Computed values

compound	space group	case	theory	remark	highest phonon wavenumber at q = 0 (without LO–TO splitting) [cm^-1]	measured
BiSeBr	P63mc	+1.5% biaxial strain in the (0001) plane	HSE06+D3	without LO-TO splitting	185	BiSeBr (Pnma): highest zone-centre phonon = 180 cm⁻¹ (film, Raman)
TaMo5	Cmmm	-	r²SCAN	without LO-TO splitting	276	-
Sc6CuAuIn4	I4/mmm	-3% biaxial strain in the (001) plane	GGA-PBEsol	without LO-TO splitting	257	-
TaIr2Cu	I4/mmm	-1.6% biaxial strain in the (001) plane	PET-MAD-S 1.6 (machine-learned potential)	without LO-TO splitting	185	-
W5Ru3	Cmmm	-	PET-OMat-S (machine-learned potential)	without LO-TO splitting	224	-
ordered Zr1.5Ti0.5PS2	Pm	-	r2SCAN+D3(BJ)	without LO-TO splitting	399	-
Hf2TiRu3Fe3Sn3	Imm2	-	GGA-PBEsol	without LO-TO splitting	255	-
In2O3	C2/m	+3% uniaxial strain along [100]	GGA-PBEsol	without LO-TO splitting	596	In2O3 (Ia-3): highest zone-centre phonon = 636 cm⁻¹ (at 10 K, by Raman spectroscopy, on a single crystal)
CdZn4SeTe4	R3m	-2.4% biaxial strain in the (10-10) plane	HSE	without LO-TO splitting	229	-
ordered Si0.5Sn0.5	Amm2	-	r²SCAN	without LO-TO splitting	390	-
TiNiSi4	R-3m	+1.5% uniaxial strain along [11-20]	PET-OMat-S (machine-learned potential)	without LO-TO splitting	390	-
alpha-AgGaO2	R-3m	-1% uniaxial strain along [0001]	r²SCAN	without LO-TO splitting	681	unstrained AgGaO2 (3-layer polytype, R-3m): highest zone-centre phonon = 674 cm⁻¹ (powder, Raman)
Cr2MoVN4	P3m1	+1.6% biaxial strain in the (0001) plane	MACE-MPA-0 (machine-learned potential)	without LO-TO splitting	539	-
Ca4SnN4	P-1	on the lattice of Ca4TiN4	GGA-PBEsol	without LO-TO splitting	672	-
Zn7Se4S2Te	Cm	+3.6% shear strain between [001] and [010]	GGA-PBEsol	without LO-TO splitting	320	-
half-Heusler LuPdBi	-	-	r²SCAN	without LO-TO splitting	144	-